{"compound": "hcp Zn", "method": "GGA-PBEsol", "remark": "doubtful", "phonon contribution to the basal-plane electrical resistivity at room temperature [μΩ-cm]": 5.251, "ρc (phonon-limited, 300 K) [μΩ-cm]": 5.699, "electron-phonon mass enhancement parameter λ": 0.391, "observed": "resistivity = 5.83 μΩ cm (hexagonal, in the basal plane), resistivity = 6 μΩ cm (along c, heading says room temperature, text says near 0 C), electron–phonon coupling constant = 0.38 (by McMillan's formula, from measured Tc with mu* = 0.13)"}
{"compound": "trigonal MoTaCN", "space_group": "P3m1", "method": "r²SCAN", "phonon contribution to the basal-plane electrical resistivity at room temperature [μΩ-cm]": 32.57, "ρc (phonon-limited, 300 K) [μΩ-cm]": 36.32, "electron-phonon mass enhancement parameter λ": 0.365, "electronic MFP λe (T = 300 K) [nm]": 7.782}
{"compound": "W", "system": "-2% isotropic strain within the (001) plane", "method": "r²SCAN", "phonon contribution to the basal-plane electrical resistivity at room temperature [μΩ-cm]": 4.776, "ρc (phonon-limited, 300 K) [μΩ-cm]": 5.068, "electron-phonon mass enhancement parameter λ": 0.276, "electronic MFP λe (T = 300 K) [nm]": 18.96, "observed": "unstrained W (Im-3m): resistivity = 5.5 μΩ cm (bulk value), electron–phonon coupling constant = 0.26 (femtosecond pump-probe reflectivity); unstrained W (bcc, Im-3m): resistivity = 5.6 μΩ cm"}
{"compound": "cubic ReO3", "system": "-1% isotropic strain within the (111) plane", "method": "GGA-PBEsol", "remark": "doubtful", "phonon contribution to the basal-plane electrical resistivity at room temperature [μΩ-cm]": 4.882, "ρc (phonon-limited, 300 K) [μΩ-cm]": 4.595, "electron-phonon mass enhancement parameter λ": 0.185, "electronic MFP λe (T = 300 K) [nm]": 28.57, "observed": "unstrained ReO3 (Pm-3m): resistivity = 10 μΩ cm (300 K), resistivity = 9.2 μΩ cm (295 K)"}
{"compound": "MoP", "space_group": "P-6m2", "method": "GGA-PBEsol", "phonon contribution to the basal-plane electrical resistivity at room temperature [μΩ-cm]": 11.49, "ρc (phonon-limited, 300 K) [μΩ-cm]": 8.297, "electron-phonon mass enhancement parameter λ": 0.266, "electronic MFP λe (T = 300 K) [nm]": 11.23}
{"compound": "cubic Li-Ga compound LiGa", "space_group": "Fd-3m", "system": "-1% isotropic strain within the (001) plane", "method": "GGA-PBEsol", "remark": "doubtful", "phonon contribution to the basal-plane electrical resistivity at room temperature [μΩ-cm]": 36.75, "ρc (phonon-limited, 300 K) [μΩ-cm]": 33.67, "electron-phonon mass enhancement parameter λ": 0.288, "electronic MFP λe (T = 300 K) [nm]": 19.86}
{"compound": "rock-salt LaS", "space_group": "Fm-3m", "system": "+1% biaxial strain in the (001) plane", "method": "GGA-PBEsol", "phonon contribution to the basal-plane electrical resistivity at room temperature [μΩ-cm]": 15.29, "ρc (phonon-limited, 300 K) [μΩ-cm]": 14.03, "electron-phonon mass enhancement parameter λ": 0.368, "electronic MFP λe (T = 300 K) [nm]": 7.911, "observed": "unstrained LaS (NaCl type, Fm-3m): resistivity = 30 μΩ cm"}
{"compound": "tetragonal Ti-Ag compound TiAg", "space_group": "P4/nmm", "system": "in the TiCd lattice", "method": "GGA-PBEsol", "phonon contribution to the basal-plane electrical resistivity at room temperature [μΩ-cm]": 28.34, "ρc (phonon-limited, 300 K) [μΩ-cm]": 56.03, "electron-phonon mass enhancement parameter λ": 0.610, "electronic MFP λe (T = 300 K) [nm]": 7.075}
{"compound": "cubic Na-Ag compound NaAg2", "space_group": "Fd-3m", "system": "+1.5% isotropic strain within the (001) plane", "method": "GGA-PBEsol", "phonon contribution to the basal-plane electrical resistivity at room temperature [μΩ-cm]": 5.512, "ρc (phonon-limited, 300 K) [μΩ-cm]": 5.518, "electron-phonon mass enhancement parameter λ": 0.188, "electronic MFP λe (T = 300 K) [nm]": 25.88}
{"compound": "AlB2-type TaB2", "method": "GGA-PBEsol", "remark": "doubtful", "phonon contribution to the basal-plane electrical resistivity at room temperature [μΩ-cm]": 9.542, "ρc (phonon-limited, 300 K) [μΩ-cm]": 9.371, "electron-phonon mass enhancement parameter λ": 0.869, "observed": "resistivity = 37 μΩ cm (hexagonal), resistivity = 32.5 μΩ cm (300 K)"}
{"compound": "hexagonal ReB2", "space_group": "P6_3/mmc", "system": "[0001] axis strained uniaxially by -0.5%", "method": "GGA-PBEsol", "phonon contribution to the basal-plane electrical resistivity at room temperature [μΩ-cm]": 11.88, "ρc (phonon-limited, 300 K) [μΩ-cm]": 2.777, "electron-phonon mass enhancement parameter λ": 0.216, "electronic MFP λe (T = 300 K) [nm]": 18.58}
{"compound": "trigonal Ag-Pd-Sn compound AgPdSn2", "space_group": "P-3m1", "system": "in the AgCuSn2 lattice", "method": "GGA-PBEsol", "phonon contribution to the basal-plane electrical resistivity at room temperature [μΩ-cm]": 10.61, "ρc (phonon-limited, 300 K) [μΩ-cm]": 19.46, "electron-phonon mass enhancement parameter λ": 0.491, "electronic MFP λe (T = 300 K) [nm]": 8.745}